DFT results

hexagonal CsFFe2O3 [P6322, no. 182]; r²SCAN; volume 19.1 Å³ per atom
beta-boric oxide [Cmc21, no. 36]; PET-OMAD, Reuss's bound at 300 K (on a structure that the potential relaxed and DFT didn't); Reuss bulk modulus at 300 K by a learned potential 107 GPa [measured: bulk modulus = 169 GPa (powder, synchrotron X-ray diffraction in a diamond anvil cell)]
rhombohedral Ge2MgO6Pb [R-3, no. 148]; a learned potential, harmonic, on a structure that the potential relaxed and DFT didn't; lowest optical phonon at Γ (negative if imaginary) by a learned potential 54 cm⁻¹; highest phonon at Γ without the LO shift by a learned potential 757 cm⁻¹; lowest phonon among the waves that double the cell (negative if imaginary) by a learned potential 19 cm⁻¹; most imaginary phonon (negative, or 0 if there is none) by a learned potential 0 cm⁻¹; top of the phonon spectrum by a learned potential 955 cm⁻¹; mean phonon frequency by a learned potential 404 cm⁻¹
orthorhombic CuRbS3Zr [Cmcm, no. 63]; r2SCAN+rVV10; volume 22.2 Å³ per atom
MgGa2S4 [I-4]; r²SCAN; calculated least direct gap 3.36 eV
tetragonal NdOs3Si3Th [P4/nmm, no. 129]; r²SCAN; volume 18.6 Å³ per atom
tetragonal LuSbTe [P4/nmm, no. 129]; r²SCAN; net magnetic moment 0.00 μB per atom
rhombohedral ordered Rb0.5K1.5S [R3m, no. 160]; r²SCAN; density 2.09 g/cm³; energy above competing phases 12 meV/atom
Pr3Cr4Si6C2 [Cmmm]; GGA-PBE (remark: 4f moments left out); largest atomic moment 0.91 μB; magnetisation 0.00 T; size of the spin polarisation at Fermi level 0.0 %; lead of parallel spins over the best other order -4 meV per magnetic atom
tetragonal LiRbS [P4/nmm, no. 129]; r²SCAN; volume 23.6 Å³ per atom [measured: volume = 23.67 Å³/atom (diffraction)]
hexagonal AsHLaLi [P-6m2, no. 187]; GGA-PBE; volume 16.8 Å³ per atom
rhombohedral Ag2Ba2Se3 [R-3m, no. 166]; r2SCAN+rVV10; calculated band gap 1.59 eV
tetragonal CoCs4O4 [I-42m, no. 121]; GGA-PBE; net magnetic moment 0.00 μB per atom
hexagonal Cl3CsSc [P63/mmc, no. 194]; r²SCAN; density 3.23 g/cm³; energy above competing phases 6 meV/atom; cohesive energy 4.02 eV/atom; states at Fermi level 0.12 per eV per atom
hexagonal B3Fe7 [P63mc, no. 186]; r²SCAN; density 7.35 g/cm³; energy above competing phases 67 meV/atom; cohesive energy 5.28 eV/atom; states at Fermi level 0.36 per eV per atom
V3Ir5 [Cmmm]; GGA-PBE; density 16.50 g/cm³; energy above competing phases 42 meV/atom; cohesive energy 7.08 eV/atom; states at Fermi level 1.04 per eV per atom
rhombohedral LuS3Tm [R3, no. 146]; HSE (remark: 4f levels left out); calculated least direct gap 3.55 eV
tetragonal InBi (indium bismuthide) [P4/nmm, no. 129]; r²SCAN; shear modulus 14 GPa; Young's modulus 35 GPa
YBiCl6 [P-6]; HSE; calculated least direct gap 4.44 eV
hexagonal Os2Sc [P63/mmc, no. 194]; r²SCAN; formation energy -0.42 eV per atom
rhombohedral MgO6V3 [R3, no. 146]; r²SCAN; largest atomic moment 1.35 μB; magnetisation 0.59 T; size of the spin polarisation at Fermi level 100 %; lead of parallel spins over the best other order 13 meV per magnetic atom
trigonal La4Mn [P-3m1, no. 164]; GGA-PBE; largest atomic moment 3.65 μB; magnetisation 0.21 T; size of the spin polarisation at Fermi level 13 %; lead of parallel spins over the best other order 1 meV per magnetic atom
As2TeSe2 [Cm]; r2SCAN+rVV10; net magnetic moment 0.00 μB per atom
LiNiCoF6 [P42nm]; r2SCAN+U; largest atomic moment 3.13 μB; magnetisation 0.00 T; lead of parallel spins over the best other order -36 meV per magnetic atom
CuPt3O6 [Cmmm]; r2SCAN+rVV10; largest atomic moment 0.58 μB; magnetisation 0.09 T; size of the spin polarisation at Fermi level 47 %; lead of parallel spins over the best other order 9 meV per magnetic atom
tetragonal SrSO4 (strontium sulfate) [I41/a, no. 88]; HSE; volume 12.9 Å³ per atom [measured: SrSO4 (Pnma): volume = 12.79 Å³/atom (diffraction)]
monoclinic Bi2CdS4 [C2/m, no. 12]; r2SCAN+rVV10; shear modulus 18 GPa; Young's modulus 47 GPa
trigonal FeLi2O8S2 [P-3, no. 147]; r2SCAN+U; calculated band gap 3.39 eV
orthorhombic InSeTeTl [Ima2, no. 46]; rev-vdW-DF2; density 7.11 g/cm³; energy above competing phases 11 meV/atom
monoclinic As2Cs2Pt [P21/c, no. 14]; r²SCAN; net magnetic moment 0.00 μB per atom
hexagonal Mn3Ge [P63/mmc]; r²SCAN; density 7.21 g/cm³; energy above competing phases 31 meV/atom; cohesive energy 3.51 eV/atom; states at Fermi level 0.59 per eV per atom
monoclinic I5Lu2SbSe2 [Pm, no. 6]; HSE; calculated least direct gap 1.70 eV